Simulation summary

Calculations on Sb₂Se₂Te [R3m] with r²SCAN+rVV10 yield a unit-cell parameter a of 4.114 Å and a lattice parameter c of 29.60 Å. Experiment gives it a = 4.112, c = 29.495 Å (diffraction).

Calculations on a 2D form of Ga₂TeSe [Pnma] (thickness of 2 layers) with r²SCAN+D3(BJ) yield a direction-averaged hole mass mh (harmonic mean) of 1.996 m0.